First-principles data

GGA-PBEsol run on strontium copper phosphide (SrCuP) (P63/mmc, no. 194) finished: lattice constant a = 4.068 Å, lattice constant c = 8.435 Å; vs experiment: a = 4.146, c = 8.376 Å (X-ray diffraction)